Calculated properties

formula & space group & case & method & bulk modulus B [GPa] & measured \\
\hline
ScTi$_2$Co$_3$ & P4/mmm & - & PBEsol & 141 & - \\
CaZnPb & P63/mmc & - & r2SCAN & 41 & - \\
monoclinic sodium nickel oxide & - & - & r2SCAN+U & 126 & bulk modulus = 119.6 GPa (monoclinic Jahn-Teller distorted layered, 290 K, high-pressure neutron powder diffraction) \\
GdCoAl4 & Pmma & - & r2SCAN & 101 & - \\
MgZn$_2$Te$_3$ & Cc & - & r2SCAN & 45 & - \\
Cd$_4$TeS$_3$ & Pmn2$_1$ & - & r2SCAN+rVV10 & 57 & - \\
Hf$_2$TiC$_3$ & P$\bar{3}$m1 & - & r2SCAN & 247 & - \\
Sc$_3$Co$_8$Sn & P3m1 & spin-unpolarized & r2SCAN & 183 & - \\
NiIrSi & Pnma & - & r2SCAN & 250 & - \\
Ti$_3$SiN & Cmcm & - & r2SCAN & 189 & - \\
SrCa$_2$Ti$_2$O$_7$ & I4/mmm & - & r2SCAN & 165 & - \\
potassium triselenide & Cmc2$_1$ & - & r2SCAN & 17 & - \\
NaCr$_3$O$_8$ & C2/m & - & r2SCAN+U & 45 & - \\
Ti$_4$MoC$_5$ & P6$_3$/mmc & - & r2SCAN & 284 & - \\
spinel Y$_2$MgS$_4$ & - & - & r2SCAN & 67 & - \\
Co$_2$Al$_9$ & P2$_1$/c & - & r2SCAN & 116 & - \\
CaAu$_2$Cd$_5$ & Immm & - & PBEsol & 56 & - \\
Na$_2$CaO$_2$ & P$\bar{3}$m1 & - & r2SCAN & 72 & - \\
Ti$_2$NbSi & Cmcm & - & r2SCAN & 157 & - \\
CaSb$_2$Te$_4$ & P$\bar{1}$ & - & r2SCAN+rVV10 & 28 & - \\
Sr2RuH6 & Fm-3m & - & r2SCAN & 53 & - \\
TiRhAs & Pnma & - & r2SCAN & 194 & - \\
BiSc4Te3 & I4/mmm & - & r2SCAN+rVV10 & 69 & - \\
zinc-blende mercury selenide & F$\bar{4}$3m & - & r2SCAN & 50 & bulk modulus = 50 GPa \\
Zr$_2$Mo$_3$Co & P6$_3$/mmc & - & r2SCAN & 183 & - \\
Rb$_2$Te$_2$ & Pbam & - & r2SCAN+rVV10 & 17 & - \\
TmGaAl & P$\bar{6}$2m & spin-unpolarized & r2SCAN & 84 & - \\
sodium chloride & - & - & r2SCAN & 28 & bulk modulus = 24.9 GPa (295 K, Voigt-Reuss-Hill average of measured elastic constants) \\
RbGe$_3$As$_3$ & Pnma & - & r2SCAN & 15 & - \\
Ni3Ir2 & R-3m & - & r2SCAN & 261 & - \\
Zr2ReIn & Fm-3m & - & r2SCAN & 152 & - \\
rock-salt zirconium carbide & - & - & r2SCAN & 231 & bulk modulus = 214.2 GPa (NaCl type (B1), 298 K, porous sample, density 6.118 g/cm3) \\